DFT results

Formula & Space group & System & Method & Remark & Result & experimental value \\
\hline
Fe7Co & Im-3m & -2% biaxial strain in the (001) plane & SevenNet-l3i5 (machine-learned potential) & - & energy relative to the unstrained cell 4.408 meV/atom; mean in-plane stress, positive in tension -2.906 GPa & - \\
HfNb$_{4}$N$_{5}$ & Immm & - & PBEsol & - & longest distance from Hf to its first shell of neighbours 2.181 Å & - \\
ordered Ge$_{1.5}$Si$_{1.5}$N$_{4}$ & Pm & ε$_{biax}$ = +2.4% in the (100) plane & MACE-MPA-0 (machine-learned potential) & - & volume 11.9 Å³ per atom & - \\
La$_{2}$O$_{3}$ & Pbcn & - & LDA & - & theoretical band gap 3.79 eV & La2O3 (P-3m1): band gap 5.5 eV (optical edge) \\
rock salt CdS & Fm-3m & input structure: Pmmn, No. 59 & MACE-MPA-0 (machine-learned potential) & doubtful: it includes the strain energy of another functional's geometry & energy relative to the zinc blende structure 133.3 meV/atom & - \\
In$_{2}$AlP$_{3}$ & P3m1 & - & PBEsol & - & lattice constant a 4.059 Å; lattice constant c 9.952 Å; density 4.088 g/cm³; mean distance to the nearest neighbour 2.450 Å & - \\
tetragonal zircon BiVO4 & I41/amd & +2.4% uniaxial strain along [110] & SevenNet-0 (machine-learned potential) & - & energy relative to the unstrained cell 1.027 meV/atom; uniaxial stress, positive in tension 0.983 GPa & - \\
Pb$_{2}$CaCl$_{6}$ & I4/mmm & - & LDA & - & energy of formation -1.59 eV per atom & - \\
SrPbHfTiO$_{6}$ & I-4 & - & LDA & - & lattice constant a 5.568 Å; lattice constant c 8.008 Å; density 8.256 g/cm³; mean distance to the nearest neighbour 2.085 Å & - \\
SnWO$_{5}$ & Pmc2$_{1}$ & - & PBEsol & - & volume 16.4 Å³ per atom & - \\
NaBiZr$_{2}$O$_{6}$ & Fm-3m & - & MACE-MPA-0 (machine-learned potential) & - & longitudinal speed of sound in a polycrystal 6.454 km/s; transverse speed of sound in a polycrystal 3.251 km/s; elastic Debye temperature 446.0 K & - \\
Cs$_{5}$KFe$_{2}$O$_{5}$ & Cm & - & r2SCAN & - & theoretical gap between filled and empty bands at the mesh's k-points, which can be wider than the band gap (0 if under 0.1 eV) 1.76 eV & - \\
Ga4TeSe2S & P3m1 & - & PBE0@PBE & - & theoretical band gap 1.64 eV & - \\
ReMoS$_{4}$ & - & 2D sheet, -0.8% in-plane uniaxial strain perpendicular to the shortest lattice vector & PBEsol & - & work function 4.50 eV & - \\
Co & Fd-3m & - & LDA & - & density of states within about 0.2 eV of the Fermi level 1.560 states/eV per atom; spin polarisation near the Fermi level -58.82 %; largest spin moment on one atom 1.649 μB & Co (phase not stated): ordered moment 1.71 μB (for Co, spin moment, 3d plus 4s, neutron diffraction) \\
W3MoS6Se2 & P3m1 & - & GFN1-xTB (tight binding) & - & hole mass (harmonic mean over directions) 0.724 m_e & - \\
Mo$_{2}$RuCuAl$_{8}$ & Pmm2 & - & PET-OMAD-S (machine-learned potential) & - & shear modulus (Hill average) 54.95 GPa; Young's modulus (Hill average) 141.4 GPa; Poisson's ratio (Hill average) 0.286; longitudinal speed of sound in a polycrystal 6.374 km/s; transverse speed of sound in a polycrystal 3.487 km/s; elastic Debye temperature 445.7 K & - \\
Ba2Sb2O5 & P21/c & +1% biaxial strain in the (001) plane & GLLB-SC & - & theoretical smallest direct gap 3.232 eV & - \\
BiSbSeTe$_{2}$ & R3m & 6 GPa & PBE+D3(BJ) & - & lowest optical phonon at the zone centre (negative if imaginary) 56.51 cm⁻¹ & - \\
Li$_{3}$Al$_{2}$As$_{2}$ & C2/m & - & PBEsol & - & density of states within about 0.2 eV of the Fermi level 0.261 states/eV per atom & - \\
VSn$_{2}$S$_{6}$ & P-3m1 & 3 GPa & rev-vdW-DF2 & - & change in volume -6.995 % & - \\
Li$_{2}$NbBiO$_{6}$ & R-3 & +2.25% (0001) biaxial strain, out-of-plane dimension fixed & SCAN & - & mean electron mass 0.67 electron masses & - \\
SiSSe & P3m1 & - & PBE0 & - & theoretical band gap 2.11 eV & - \\
NiRu3Al3 & Cm & on the lattice of NiCu3Al3 & PBEsol & - & theoretical band gap 0.00 eV & - \\